crystal  space group  case  lab value  functional  cell volume per atom [A^3/atom]
IrRhZnSi  F-43m  -  -  r²SCAN+rVV10+SOC  12.8
BaPb2Te3  P-3m1  -  -  rVV10+SOC  38.5
Ba<sub>3</sub>Sb<sub>2</sub>O<sub>8</sub>  No. 166  -1.2% biaxial strain parallel to (0001)  -  PBEsol+D3  16.7
SrCaI<sub>4</sub>  No. 10  -  -  rVV10  42.4
Cd2ZnSe3  Cmc21  -  -  Stillinger-Weber (force field)  25.9
FrCoF<sub>6</sub>  No. 148  -  -  r²SCAN+rVV10  16.0
Na<sub>3</sub>Ag<sub>2</sub>AuF<sub>6</sub>  No. 12  -0.8% biaxial strain parallel to (001)  -  SevenNet-0 (machine-learned potential)  16.2
V4Se4BrCl3  Cm  -  -  rVV10  22.4
CuAl<sub>7</sub>  No. 65  -  -  r²SCAN+D3(BJ)+SOC  15.1
ZrTiCo<sub>6</sub>Al<sub>4</sub>  No. 139  -  -  PET-OMat-S (machine-learned potential)  12.7
Ni2In3  P-3m1  -1% biaxial strain in the (11-20) plane  unstrained Ni2In3 (P-3m1): volume = 17.65 Å³/atom (diffraction)  r2SCAN  17.4
InAl<sub>3</sub>N<sub>3</sub>As  No. 160  -0.75% biaxial strain parallel to (0001)  -  HSE12s+SOC  13.9
Hg<sub>4</sub>CdSe<sub>2</sub>Te<sub>3</sub>  No. 44  +1% biaxial strain parallel to (010)  -  PBEsol  32.4
TiTaNiAu  P4mm  -  -  LDA  14.7
Ni3WB4  Cm  -  -  PBEsol  8.7
Cu<sub>2</sub>CdSiS<sub>2</sub>Te<sub>2</sub>  No. 5  uniaxial strain ∥ [001]: +1%  -  BEEF-vdW  24.4
Mg<sub>2</sub>SiGeSb<sub>4</sub>  No. 82  -  -  B1WC  30.1
NbZn<sub>2</sub>  No. 191  -  NbZn2 (P63/mmc): volume = 15.02 Å³/atom (diffraction)  HISS+SOC  15.2
NbMo<sub>2</sub>C<sub>2</sub>  No. 166  -  -  PBEsol  11.8
GaAl<sub>4</sub>N<sub>2</sub>P<sub>3</sub>  No. 119  -  -  PBEsol  15.7
NaSnBr3  Cmc21  -  -  r²SCAN+rVV10  31.6
NiAu<sub>4</sub>In  No. 123  -  -  PBEsol  16.6
GeTe<sub>2</sub>  No. 186  -  -  r²SCAN+rVV10  27.2
BaCaC2O6  P21/m  -  volume = 13.32 Å³/atom (diffraction)  r²SCAN+rVV10  13.1
Si7Ge9  P3m1  +1.6% uniaxial strain along [0001]  -  LDA  21.0
A15 Mo<sub>3</sub>Ir  -  uniaxial strain ∥ [111]: +2%  -  HSE12  15.1
HfPbSe<sub>3</sub>Te  No. 156  +0.8% biaxial strain parallel to (0001)  -  r²SCAN+rVV10  28.2
CaZnSn  No. 12  -  CaZnSn (P63mc): volume = 23.86 Å³/atom (diffraction)  N12  23.1
zinc-blende ZnTe  -  uniaxial strain ∥ [111]: +1.5%  unstrained ZnTe (F-43m): volume = 28.22 Å³/atom (diffraction)  LDA+SOC  27.4
Cu2SbPS8  C2  -  -  LDA  21.5
Sr2Ag3Al  Cm  -  -  LDA  23.4
CdMg<sub>2</sub>S<sub>2</sub>O  No. 8  -  -  MACE-MPA-0 (machine-learned potential)  20.0